Calculated properties

GeSi₄C₅ [I-4m2] was studied in mBEEF, where its formation energy per atom equals -0.21 eV per atom. TaIrNi [Imm2] was studied in GGA-PBEsol, where its formation energy per atom equals -0.43 eV per atom. Nb₂PtPd₃ [Pmm2] was studied in HSE06 hybrid DFT, where its formation energy per atom equals -0.63 eV per atom. Within HSE06 hybrid DFT, Sc₂Zr₂Cu [I4/mmm] (remark: doubtful: it includes the strain energy of another functional's geometry) is found to have a formation energy per atom of -0.06 eV per atom. Mo₄Ir₃Pt [Cmm2] was studied in PET-OMat-S (machine-learned potential), where its formation energy per atom equals -0.35 eV per atom. CaMgZn₂In [I-4m2] was studied in SG4, where its formation energy per atom equals -0.22 eV per atom. Within r2SCAN+D4, Ag₃AuS₂ [R32] is found to have a formation energy per atom of -0.13 eV per atom. Within GGA-PBEsol, BaPbHf₂O₆ [Imm2] is found to have a formation energy per atom of -3.00 eV per atom. BaCuP [P-6m2] was studied in PET-OMAD-S (machine-learned potential), where its formation energy per atom equals -0.75 eV per atom. Within r2SCAN meta-GGA, baddeleyite-type NbNO [P2₁/c] is found to have a formation energy per atom of -1.99 eV per atom. Within MACE-MPA-0 (machine-learned potential), Rb2BaSn2Te4 [C2/m] is found to have a formation energy per atom of -0.92 eV per atom. Within vdW-DF, Cu₂ZnSiO₄ [C2/m] is found to have a formation energy per atom of -1.56 eV per atom. Within HSE06 hybrid DFT, In₄CN₂O [I-42m] (remark: doubtful: it includes the strain energy of another functional's geometry) is found to have a formation energy per atom of -0.06 eV per atom. Within r2SCAN+SOC, HfMoZrCN2 [Cmcm] is found to have a formation energy per atom of -1.10 eV per atom. In experiments on AlPO4 (P3221), the formation enthalpy is -1734 kJ/mol (298.15 K, HF solution calorimetry of Juza et al.). high-cristobalite aluminum phosphate was studied in r2SCAN+D3(BJ)-ATM, where its formation energy per atom equals -2.83 eV per atom. Within optB88-vdW, BaAl₂Sn₃ [P6/mmm] is found to have a formation energy per atom of -0.20 eV per atom. Within HSE06 hybrid DFT, Ti₂IrAg [P4/mmm] is found to have a formation energy per atom of -0.40 eV per atom. Within GGA-PBEsol, Mn5Pt [Cmmm] (remark: doubtful) is found to have a formation energy per atom of -0.12 eV per atom. SnZn3Se2Te2 [Amm2] was studied in PET-OMAD-S (machine-learned potential), where its formation energy per atom equals -0.40 eV per atom. Within PET-MAD-S 1.6 (machine-learned potential), BaCaBiF [P4/nmm] is found to have a formation energy per atom of -2.26 eV per atom. Within DFT-LDA, CdZn3S2Te2 [R3m] is found to have a formation energy per atom of -0.54 eV per atom. Within DFT-LDA, Li2PdH6 [Fm-3m] is found to have a formation energy per atom of -0.37 eV per atom. Within r2SCAN meta-GGA, Ba₂EuCaMg₂ [I4/mmm] (remark: not the ground state) is found to have a formation energy per atom of -0.02 eV per atom. MnCdZnO₃ [P-3m1] was studied in r2SCAN meta-GGA (remark: not the ground state), where its formation energy per atom equals -1.52 eV per atom.